Experiment gives unstrained W (Im-3m) a volume of 15.85 Å³/atom (diffraction). Within r²SCAN, alpha-tungsten (+1.5% uniaxial strain along [110]) is found to have a V/N of 16.0 Å^3/atom. Within rVV10, Nb2PtS4Se2 [P3m1] is found to have a V/N of 21.0 Å^3/atom.